Hf3Ti2S5Se5 (Cm, #8)
functional: rVV10
volume: 23.2 Å³/atom

Zr6RhAs2 (P31m, #157), neutral N interstitial (N_i), 27-atom simulation cell, with respect to the elemental phases
functional: r²SCAN+D3(BJ)-ATM
formation energy: -1.73 eV

SrCu2Al3 (Cmcm, #63), neutral native Cu interstitial (Cu_i), supercell of 24 atoms
functional: r²SCAN
density of states within about 0.4 eV of the Fermi level: 0.213 states/eV per atom

Rb2LiRhBr6 (P-3m1, #164)
functional: r²SCAN+rVV10
formation energy: -1.59 eV/atom

GaAl7P7As (Cm), neutral Li interstitial, 32-atom cell, from the pure elements
functional: PBEsol
formation energy: 0.22 eV

KGeVCl6 (P312, #149), neutral native K interstitial (K_i), supercell of 27 atoms
functional: vdW-DF-C09
net spin moment of the cell: 7 μB
largest spin moment on one atom: 2.212 μB

CdHg4SSe4 (Imm2, #44)
functional: HSE12s
calculated smallest direct gap: 0.309 eV

AgBC4N4 (P-43m), Cl substituting for C, 3.57% Cl
functional: LDA
net spin moment of the cell: 1 μB
largest spin moment on one atom: 0.868 μB

Ti3HfCN3 (Pm-3m)
functional: r²SCAN
lattice constant a: 4.343 Å

La6GaSb2 (P-62m, #189), (10-10) slab, film 14.7 angstroms in thickness
functional: r²SCAN+D3(BJ)-ATM+SOC
work function: 2.88 eV

Nb8Ir (Fmmm, #69), (001) slab, film 13.7 angstroms in thickness
functional: HSEsol
calculated band gap: 0.00 eV

TiMo3 (Fm-3m), (110) surface, 6.6 Å film
functional: r²SCAN
mean distance to the nearest neighbour: 2.673 Å
distance between the film's outermost nuclei: 4.518 Å
shortest distance between two atoms: 2.621 Å

Ga2Al2NP3 (R3m, #160), (11-20) slab, film 5.5 angstroms in thickness
functional: HSE06
calculated smallest direct gap: 1.448 eV

SnSi4CGe4 (I-4m2, #119), P incorporated on the C sublattice (PC), 1/5 substitution
functional: SOGGA
density of states within about 0.4 eV of the Fermi level: 0.174 states/eV per atom

La6SiP2S3 (C2/m, #12)
functional: LDA
density of states within about 0.4 eV of the Fermi level: 0.316 states/eV per atom

Pd4In3 (R-3, #148), Al incorporated on the In sublattice (AlIn), 1/12 substitution
functional: HSE06
density of states within about 0.4 eV of the Fermi level: 0.289 states/eV per atom

CoPt2Ni3 (Cm), (010) surface, 7.9 Å film
functional: HSE06
density of states within about 0.2 eV of the Fermi level: 0.226 states/eV per atom
spin polarisation near the Fermi level: -17.48 %
largest spin moment on one atom: 2.330 μB

Ga2S2Te, As incorporated on the Te sublattice (AsTe) in a sheet, 1/12 substitution
functional: rev-vdW-DF2
density of states within about 0.4 eV of the Fermi level: 0.233 states/eV per atom

Mn (I-43m), Cd substituting for Mn (site 3 of 4), 1 in 29
functional: PBEsol
remark: doubtful: the cells may be in different spin or electronic states, so their differences needn't come from the stated change
net spin moment of the cell: 5.584 μB
largest spin moment on one atom: 2.689 μB

InGa3PSb3 (Amm2, #38)
functional: HSE06
calculated widest gap near the Fermi level: 0.595 eV
calculated gap between filled and empty levels: 0.595 eV

K2PtSb2 (Cmcm, #63), (010) slab, film 14.5 angstroms in thickness
functional: r²SCAN
calculated band gap: 0.61 eV

NaTlO2 (I4_1/amd, #141), Zn incorporated on the Na sublattice (ZnNa), 1/8 substitution
functional: HSE06
remark: doubtful: it includes the strain energy of another functional's geometry
substitution energy: 1.03 eV

Li3AlGa2O6 (Cm), (010) surface, 4.6 Å film
functional: LDA
electron affinity: 4.15 eV

WNi3Zn2 (P4/mmm)
functional: MACE-MPA-0 (machine-learned potential)
elastic constant C44: 111.4 GPa
Poisson's ratio (Hill average): 0.320
longitudinal speed of sound in a polycrystal: 4.952 km/s
transverse speed of sound in a polycrystal: 2.550 km/s
elastic Debye temperature: 366.5 K

La2Sb (P4/nmm, #129), (101) slab, film 8.2 angstroms in thickness
functional: r²SCAN+SOC
remark: doubtful: it includes the strain energy of another functional's geometry
surface energy: 0.96 J/m2

Al5As3Se3 (Pm, #6), neutral Al vacancy (VAl) (next to 4 As), supercell of 33 atoms
functional: r²SCAN+rVV10
remark: doubtful: the moment doesn't fit the electron count, so bands are partly filled on this k-mesh
calculated widest gap near the Fermi level: 1.153 eV
calculated gap between filled and empty levels: 0.000 eV

TiMnIrZn, (110) slab, ~8 Å thick, outermost Ti replaced by Ta
functional: PBEsol
magnetic moment: 0.54 μB/atom

MnBiSe2I (C2/m, #12)
functional: r²SCAN
remark: not the ground state
lattice constant a: 13.51 Å
lattice constant b: 4.121 Å
lattice constant c: 10.17 Å
β of the conventional cell: 91.68 °
lab value: a = 13.428, b = 4.112, c = 10.13 Å (single crystal, single-crystal diffraction, on the paper's own axes)

Ba2CaSnSe4 (P2/m), Bi substituting for Sn, 1 in 4
functional: r²SCAN
lattice constant a: 7.646 Å
lattice constant b: 4.533 Å
lattice constant c: 7.790 Å
mean distance from the doped site to its 6 nearest neighbours: 3.128 Å
change in volume per atom: 0.351 %

H2HgNBr (Pmma, #51)
functional: MACE-MPA-0+D3(BJ) (machine-learned potential)
elastic Debye temperature: 158.2 K

Y3RhZn2 (P4/mmm), neutral Y vacancy (8-fold site), 24-atom cell
functional: r²SCAN
mean outward shift of the defect site's first shell of neighbours: -0.276 Å
largest shift of a host atom: 0.283 Å

Pt3Pd3GeSi2 (P3, #143), neutral O interstitial (O_i), supercell of 27 atoms
functional: v2-sregTM
density of states within about 0.4 eV of the Fermi level: 0.298 states/eV per atom